Calculated properties

Task: estimate the sX-LDA result for M'-YTaO4 (P2/c) (+2.4% shear strain between [100] and [010]).
Answer: calculated band gap 5.36 eV
As measured, YTaO4 (P2/c) has an optical gap of 5.1 eV (at an unstated temperature, from absorption and luminescence, on a powder).

Q: What does DFT-HSE06 give for ZnO (#160) (-2% (10-10) biaxial strain)?
A: The calculated band gap is 2.41 eV.
Experiment gives unstrained ZnO (phase not stated) a band gap of 3.4 eV (Zn-excess phosphor).

Q: What does HISS give for Y2CrNiGe4 (Amm2) (remark: not the ground state; doubtful: it relaxed to a cell whose proportions differ from the given one's by over 8%)?
A: The calculated band gap is 0.00 eV.

Task: estimate the DFT-PBEsol result for FePd5Sb (P4/mmm).
Answer: calculated band gap 0.00 eV

Task: estimate the MS-B86bl result for InNaO2 (#166) (-2.4% uniaxial deformation along [1-100]).
Answer: calculated band gap 2.25 eV
When unstrained InNaO2 (R-3m) is measured, the band gap is 3.9 eV (powder).

Task: estimate the vdW-DF-C09 result for Nb2CoAl3 (Cmmm).
Answer: calculated band gap 0.00 eV

Task: estimate the rSCAN result for Sc2S2Te (#71).
Answer: calculated band gap 1.14 eV

Q: What does DFT-HSE06 give for InAl7As7P (Cm) (at 8 GPa)?
A: The calculated band gap is 1.82 eV.

Task: estimate the TASK result for Cd5ZnS2Te4 (#156).
Answer: calculated band gap 1.50 eV

Q: What does MS-B86bl give for CaTa2Sb2O11 (Cm)?
A: The calculated band gap is 2.38 eV.

Task: estimate the DFT-PBEsol result for Au5Ca (#191).
Answer: calculated band gap 0.00 eV
Measurements on Au5Ca (AuBe5 type, F-43m) find a band gap of 0 eV (a metal, no gap).

Q: What does HSE06+D3 give for SnH3Cl (Cmc21)?
A: The calculated band gap is 5.71 eV.